DFT results

Compound, Symmetry, Method, Remark, Result, lab value
YIrGa, "Pnma, #62", r²SCAN, -, C11 178 GPa; C12 103 GPa; C13 91.5 GPa; C22 186 GPa; C23 131 GPa; C33 195 GPa, -
Ca2Pd6Zn9, P6/mmm, r²SCAN, -, worst-axis resistivity scaling figure of merit ρ0 × λ 23.7 ×10⁻¹⁶ Ω m², -
Ba3Zn2Sb4, C2/m, r²SCAN+rVV10, -, C11 67.9 GPa; C12 23.8 GPa; C13 17.2 GPa; C22 59.9 GPa; C23 33.6 GPa; C33 66.2 GPa, -
CsCuPuCl6, "C2, #5", r²SCAN+U+rVV10, -, Cu local moment -0.05 Bohr magnetons; Pu local moment 3.87 Bohr magnetons, -
Ti4Rh3Zn, "P4/mmm, #123", r²SCAN, -, ħω_p 3.77 eV; Fermi velocity vF (rms) 3.20 ×10⁵ m/s; λ × ρ0 12.2 ×10⁻¹⁶ Ω m²; smallest principal plasma frequency 3.38 eV; maximum Drude plasma frequency 3.95 eV; ρ × λ (best axis) 10.8 ×10⁻¹⁶ Ω m², -
C9H12N2O3, "P-1, #2", r²SCAN+rVV10, -, C44 9.8 GPa; C55 7.9 GPa; C66 5.3 GPa; C14 1.0 GPa; C15 2.2 GPa; C16 0.5 GPa, -
Ca2Sc3Ge4, "Pnma, #62", r²SCAN, -, formation energy per atom -0.89 eV atom⁻¹, -
Rb2HgCl4, P21/m, r²SCAN+rVV10, -, density-of-states mass of conduction electrons 0.67 m₀; conduction band effective density of states Nc at 300 K 1.4e+19 per cm³; E_CB2 − E_CB1 0.61 eV; effective mass (holes) 1.6 m₀; density of states effective mass of holes 6.6 m₀; effective density of states for holes at T = 300 K 4.3e+20 per cm³, -
CaLaMg2Ni, "P4/mmm, #123", r²SCAN, -, "optical dielectric constant (real part, 633 nm) 2.1; imaginary part of the dielectric function at 633 nm 12", -
Nd6N3S4Br, "Pnma, #62", HSE06, 4f levels left out, calculated electronic band gap 2.13 eV, -
perovskite NaSbO3, "Pnma, #62", r²SCAN, -, mean net atomic charge of Na from Bader analysis 0.88 e; mean net atomic charge of Sb from Bader analysis 3.14 e; mean net atomic charge of O from Bader analysis -1.34 e, -
Zr2Al3, Fdd2, r²SCAN, -, C_abs/V of a small sphere in water (400–700 nm) 14 μm²/μm³; C_abs/V of a small sphere in water (700–1350 nm) 5.0 μm²/μm³, -
ordered Sr0.5Ca0.5NiAs, "P-3m1, #164", r²SCAN, -, magnetisation μ0M 0.038 T; spin polarization at EF -37 %, -
Ra3Fe2O8, "R-3m, #166", r²SCAN+U, -, largest sphere-integrated spin magnetic moment 2.36 Bohr magnetons, -
Sr6La3Cu3Ti3O20, "Cm, #8", r²SCAN, -, net spin moment 0.00 Bohr magnetons per atom, -
Li3Pm2ErSe6, "C2/m, #12", r²SCAN, -, formation energy per atom -1.94 eV atom⁻¹, -
La4BiAs2Se, "P2/m, #10", r²SCAN+rVV10, -, worst-axis resistivity scaling figure of merit ρ0 × λ 32.7 ×10⁻¹⁶ Ω m², -
CaMgIn2, "Pnma, #62", r²SCAN, -, partial DOS of Ca 3d states at EF per eV and Ca atom 0.36; partial DOS of In 5s states at EF per eV and In atom 0.090; partial DOS of In 5p states at EF per eV and In atom 0.32, -
TiVW14, "Cmmm, #65", r²SCAN, -, "ħω_p (intraband, unscreened) 5.95 eV; lowest principal unscreened plasma frequency 5.85 eV; lowest volume plasmon energy Ep 16.00 eV; −ε1/ε2 at 633 nm 0.04; solar absorptance of an opaque sample 37 %; VLT (10 nm film) 19 %", -
Ba5Sn2, "Ibam, #72", r²SCAN, -, formation energy per atom -0.60 eV atom⁻¹, -
Sr8MnFe7O24, "Pm-3m, #221", r²SCAN+U, -, Mn local moment 2.86 Bohr magnetons, -
LaTiIr, "P4/nmm, #129", r²SCAN, -, "optical dielectric constant (real part, 633 nm) 3.1; imaginary part of the dielectric function at 633 nm 14", -
SrIrPdIn2, P4/nmm, r²SCAN, -, Ir 5d electron count per atom (filled states) 8.4; occupied Ir 5d band center relative to the Fermi level -2.04 eV; Pd 4d electron count per atom (filled states) 9.4; occupied Pd 4d band center relative to the Fermi level -2.99 eV; In 5s electron count per atom (filled states) 1.3; occupied In 5s band center relative to the Fermi level -5.88 eV, -
Zr2Co, "I4/mcm, #140", r²SCAN, -, bulk modulus 108 GPa, "bulk modulus 100 GPa (tetragonal CuAl2-type, 303 K, high-pressure synchrotron XRD)"